Computed values

Task: estimate the PBE result for NaNdTe$_{2}$ (No. 166) (remark: 4f moments left out).
Answer: net magnetic moment μ 0.00 μ_B/atom

Q: What does PBE give for Y$_{8}$Si$_{3}$I$_{8}$ (No. 166)?
A: The E$_{form}$ is -1.14 eV atom⁻¹.

Q: What does r2SCAN give for Ca$_{8}$Ge (No. 225)?
A: The ρ is 1.75 g/cm3 and the cohesive energy is 2.43 eV atom⁻¹.

Q: What does r2SCAN+rVV10 give for BOF (Pnma)?
A: The net magnetic moment μ is 0.00 μ_B/atom.

Task: estimate the r2SCAN result for Ba(OH)Cl·H$_{2}$O (No. 11).
Answer: ρ 3.43 g/cm3, formation energy with respect to competing phases 60 meV/atom and cohesive energy 4.03 eV atom⁻¹

Q: What does r2SCAN give for Hf(SeO$_{3}$)$_{2}$ (No. 14)?
A: The net magnetic moment μ is 0.00 μ_B/atom.

Q: What does r2SCAN+U give for La2CrO4 (I4/m)?
A: The E$_{form}$ is -3.16 eV atom⁻¹.

Task: estimate the r2SCAN result for Ag4SiO4 (P42/nmc) (no spin).
Answer: volume per atom 19.3 A^3/atom
Experiment gives Ag4SiO4 (P42/n) a volume of 14.75 Å³/atom (diffraction).